Calculated properties

HSE gives Cd2ZnSe2S (space group Cmc21) a calculated E$_{g}$^dir of 1.98 eV and a calculated E$_{g}$ (with SOC) of 1.90 eV.
HSE predicts that lithium gallium molybdenum oxide (LiGaMo$_{2}$O$_{8}$) (space group P$\bar{1}$) has a calculated E$_{g}$^dir of 5.08 eV and a calculated E$_{g}$ (with SOC) of 5.03 eV.
HSE predicts that Mg$_{4}$Se$_{3}$S (space group R3m) has a calculated E$_{g}$^dir of 3.65 eV.
HSE predicts that monoclinic lithium sulfate has a calculated E$_{g}$^dir of 8.12 eV, a mass density of 2.21 g cm⁻³ and a ΔE vs. competing phases of -158 meV atom⁻¹. Measurements on Li2SO4 (P21/c) find a density of 2.22 g/cm³ (given as specific gravity).
HSE predicts that MgGa$_{2}$SiN$_{4}$ (space group I$\bar{4}$2m) has a calculated E$_{g}$^dir of 4.37 eV.
HSE predicts that MgCdTe2 (space group P-4m2) has a calculated E$_{g}$^dir of 2.37 eV and a calculated E$_{g}$ (with SOC) of 2.08 eV.
HSE06+D3 gives cadmium sulphide (space group P6$_{2}$22) a calculated E$_{g}$^dir of 2.12 eV, a mass density of 5.55 g cm⁻³ and a ΔE vs. competing phases of 72 meV atom⁻¹. Measurements on CdS (P63mc) find a band gap of 2.53 eV (298 K). Measurements on CdS (wurtzite, zincblende) find a density of 4.82 g/cm³ (300 K).
HSE gives Cu$_{2}$HgSiTe$_{2}$Se$_{2}$ (space group Fmm2) a calculated E$_{g}$^dir of 0.83 eV and a calculated E$_{g}$ (with SOC) of 0.58 eV.
HSE gives ScB3O6 (space group Ibam) a calculated E$_{g}$^dir of 5.83 eV, a mass density of 3.24 g cm⁻³ and a ΔE vs. competing phases of 72 meV atom⁻¹.
HSE gives trigonal yttrium oxysulphide a calculated E$_{g}$^dir of 4.38 eV, a calculated E$_{g}$ (with SOC) of 4.08 eV, a mass density of 4.92 g cm⁻³ and a ΔE vs. competing phases of -96 meV atom⁻¹. Experimentally, it has a band gap of 4.8 eV and a density of 4.9 g/cm³ (hexagonal).
HSE gives SrTiN2 (space group P4/nmm) a calculated E$_{g}$^dir of 1.96 eV. When SrTiN2 (P4/nmm) is measured, the band gap is 1.63 eV (polycrystal, optical absorption edge).
HSE predicts that Ca$_{2}$Sn$_{2}$AsP$_{3}$ (space group C2) has a calculated E$_{g}$^dir of 1.83 eV.
HSE gives Ga$_{8}$O$_{5}$(BO$_{4}$)(BO$_{3}$)$_{3}$ (space group Cm) a calculated E$_{g}$^dir of 4.84 eV. Measurements on Ga8O5(BO4)(BO3)3 (C2/m) find a band gap of 4.46 eV (powder, sol-gel synthesis).
HSE predicts that magnesium cadmium zinc oxide (MgCdZn$_{2}$O$_{4}$) (space group I$\bar{4}$2m) has a calculated E$_{g}$^dir of 2.48 eV, a mass density of 5.35 g cm⁻³ and a ΔE vs. competing phases of 53 meV atom⁻¹.
HSE predicts that strontium yttrium tantalate (space group I4/m) has a calculated E$_{g}$^dir of 5.51 eV. As measured, Sr2YTaO6 (P21/c) has a band gap of 4.7 eV (powder, diffuse reflectance).
HSE gives indium aluminum phosphide (In$_{2}$AlP$_{3}$) (space group Imm2) a calculated E$_{g}$^dir of 2.14 eV, a calculated E$_{g}$ (with SOC) of 2.13 eV, a mass density of 4.07 g cm⁻³ and a ΔE vs. competing phases of 8 meV atom⁻¹.
HSE predicts that In$_{2}$Se$_{2}$S (space group I4$_{1}$md) has a calculated E$_{g}$^dir of 2.33 eV, a calculated E$_{g}$ (with SOC) of 2.26 eV, a mass density of 4.05 g cm⁻³ and a ΔE vs. competing phases of 27 meV atom⁻¹.
HSE gives BiIn3S6 (space group P21/m) a calculated E$_{g}$^dir of 2.38 eV and a calculated E$_{g}$ (with SOC) of 1.97 eV.
HSE gives bismuth titanium niobium oxide (BiTiNbO$_{6}$) (space group Pna2$_{1}$) a calculated E$_{g}$^dir of 3.71 eV and a calculated E$_{g}$ (with SOC) of 3.57 eV.
HSE gives manganese tin fluoride (MnSnF$_{6}$) (space group R$\bar{3}$) a calculated E$_{g}$^dir of 3.97 eV.
HSE predicts that GeSb$_{2}$O$_{5}$ (space group C2/c) has a calculated E$_{g}$^dir of 3.97 eV, a calculated E$_{g}$ (with SOC) of 3.74 eV, a mass density of 5.39 g cm⁻³ and a ΔE vs. competing phases of 48 meV atom⁻¹.
HSE gives mercury beryllium telluride (Hg$_{2}$BeTe$_{3}$) (space group Cmc2$_{1}$) a calculated E$_{g}$^dir of 1.16 eV and a calculated E$_{g}$ (with SOC) of 0.86 eV.
HSE gives gallium nitride a calculated E$_{g}$^dir of 3.21 eV and a mass density of 6.11 g cm⁻³. When it is measured, the band gap is 3.39 eV (2H, direct) and the density is 6.095 g/cm³ (wurtzite, 300 K).
HSE gives orthorhombic lutetium molybdate a calculated E$_{g}$^dir of 5.66 eV, a calculated E$_{g}$ (with SOC) of 5.60 eV, a mass density of 4.00 g cm⁻³ and a ΔE vs. competing phases of -57 meV atom⁻¹.
HSE gives magnesium cadmium sulfide (MgCd$_{2}$S$_{3}$) (space group Cmc2$_{1}$) a calculated E$_{g}$^dir of 2.94 eV and a calculated E$_{g}$ (with SOC) of 2.92 eV.
HSE predicts that lanthanum gallium telluride (LaGaTe$_{2}$) (space group P2$_{1}$/m) has a calculated E$_{g}$^dir of 1.60 eV.
HSE predicts that Cu2GeTeS2 (space group Imm2) has a calculated E$_{g}$^dir of 1.23 eV.
HSE gives cesium lutetium zinc telluride (CsLuZnTe$_{3}$) (space group Cmcm) a calculated E$_{g}$^dir of 2.11 eV.
r2SCANh predicts that ZnAlON (space group Pca21) has a calculated E$_{g}$^dir of 3.53 eV, a mass density of 4.64 g cm⁻³ and a ΔE vs. competing phases of 7 meV atom⁻¹.
HSE gives Sn$_{5}$Te$_{4}$S (space group R3m) a calculated E$_{g}$^dir of 0.18 eV.
HSE06+D3 gives Ga2S3 (space group P-3m1) a calculated E$_{g}$^dir of 1.51 eV, a mass density of 4.25 g cm⁻³ and a ΔE vs. competing phases of 129 meV atom⁻¹. As measured, Ga2S3 (Cc) has a band gap of 2.8 eV. As measured, Ga2S3 (β) has a density of 3.63 g/cm³ (300 K).
r2SCANh predicts that pyrochlore Lu2Ti2O7 (space group Fd-3m) has a calculated E$_{g}$^dir of 4.10 eV, a mass density of 7.45 g cm⁻³ and a ΔE vs. competing phases of 14 meV atom⁻¹. In the lab, it shows a density of 7290 kg/m³.